Computed values

formula & space group & system & measured & method & average volume per atom [A^3/atom] \\
\hline
SnTl$_2$Br$_6$ & Fm$\bar{3}$m, cubic & - & - & GGA-PBEsol & 30.8 \\
Al$_3$PdAg$_2$ & P3m1, trigonal & - & - & r²SCAN & 16.0 \\
C$_6$H$_{10}$INO$_2$ & P$\bar{1}$, triclinic & under 8 GPa & C6H10INO2 (P-1) at ambient pressure: volume = 10.57 Å³/atom (293 K, diffraction) & PET-OMat-S+D3(BJ) (machine-learned potential) & 7.5 \\
Pt2ZnSi2 & C2/m & - & - & LDA & 15.7 \\